According to PBEsol, HfIn in Pnma has a cell volume per atom of 22 A^3/atom.
According to PBE, Sc2O3(0001) in R-3c (7.1 Å thick layer) has a computed bandgap energy of 4.8 eV. Measurements on bulk Sc2O3 (Ia-3) find a band gap of 6.0 eV (approximate).
At the PBE+D4 level, BaSrF2Cl2(110) in Imma (4.3 Å thick layer) shows an ionization potential of 7.5 eV.
According to PBE+D3(BJ), a two-dimensional (2D) nanosheet of HfSSe in P3m1 (1 ML) has a harmonic mean of the directional hole effective masses of 0.205 m_e.
According to HSE06@PBE, a two-dimensional (2D) nanosheet of BaSnF4 in P4/nmm (1 ML) has an ionization potential of 6.4 eV.
According to r2SCAN+rVV10, SnPbZrTiO6 in R3m has a θ_D from the mean sound velocity of 368.5 K.
At the LDA level, cadmium on the magnesium site (Cd_Mg) (site 1 of 7) in BaMg14Ga in Amm2 (1/28 substitution) shows a lattice parameter along the a axis of 10.14 Å, a cell length b of 6.257 Å, a unit cell dimension c of 11.65 Å, a mean distance between the dopant and its 12 nearest neighbours of 3.142 Å and a change in cell volume per atom of -0.557 %.
At the LDA level, ordered Mg0.2Zn0.8S(11-20) in R3m (5.7 Å thick layer) shows a CBM depth below vacuum of 3.8 eV.
At the PBE+D3(BJ) level, a neutral native oxygen interstitial (O_i) in PdNb2O3S3 in Cm (simulation box of 27 atoms) shows a DOS within ~0.4 eV of E_F of 0.130 states/eV per atom.
At the r²SCAN level, AlTaO4 in Cmmm shows a cell volume per atom of 10 A^3/atom. Experiment gives AlTaO4 (C2/m) a volume of 11.73 Å³/atom (diffraction).
At the PBE+D3(BJ) level, a neutral zirconium-on-hafnium antisite defect (Zr_Hf) in HfZrSe2Te2 in P3m1 (24-atom supercell, referenced to the pure elements) shows a formation energy E_f of -0.1 eV.
At the BLYP level, NaCl-type ScS(110) (3.6 Å thick layer) shows a work function Φ of 2.7 eV.
At the r²SCAN level, lead on the sodium site (Pb_Na) (site 1 of 4) in Na6Cl5Br in P2/m (1/12 substitution) shows a cell spin magnetic moment of 1 μ_B and a highest spin moment of any atom of 0.547 μ_B.
According to LDA, orthorhombic NiGe has a DOS within ~0.2 eV of E_F of 0.289 states/eV per atom.
According to HSE06, a sheet of HfVSe4 in C2/m (1 layer) has a computed bandgap energy of 0.0 eV.
According to revPBE, the (100) surface of RuIr in C2/m (4.4 Å film) (remark: doubtful: it includes the strain energy of another functional's geometry) has an E_surf of 2.2 J/m2.
According to PBE, nitrogen on the oxygen site (N_O) (next to 2 Ge and 1 Si) in ordered Ge0.5Si0.5O2 in Cmmm (1/16 substitution) has a cell spin magnetic moment of 1 μ_B.
According to LDA, ordered Sn0.375Ge0.625 in Amm2 has a DOS within ~0.4 eV of E_F of 0.125 states/eV per atom.
At the LDA (VWN) level, rhombohedral GeSe (remark: doubtful) shows a harmonic mean of the directional hole effective masses of 0.259 m_e.
At the PBEsol level, a neutral Sc interstitial in ScInO3 in P63/mmc (30-atom cell) shows a largest displacement magnitude among host-lattice atoms of 0.987 Å.
At the PBE+D3(BJ) level, a two-dimensional (2D) nanosheet of ordered W0.5Mo0.5Te2 in Pmn21 (number of layers: 4) shows an energy of cleavage of 0.6 J/m2.
At the PBE level, the (010) surface of ZrGeO4 in Cmmm (13.4 Å film) shows a computed bandgap energy of 1.1 eV.
According to PET-OMat-S (machine-learned potential), ZrTi3N4 in C2/m has a cell volume per atom of 10 A^3/atom.
According to r2SCAN+D3(BJ)-ATM, 4H-ZnS in P63mc has a computed widest DOS gap near the Fermi level E_F of 2.793 eV and a computed energy gap between occupied and unoccupied states of 2.793 eV. When ZnS (P63mc) is measured, the band gap is 3.85 eV (4H).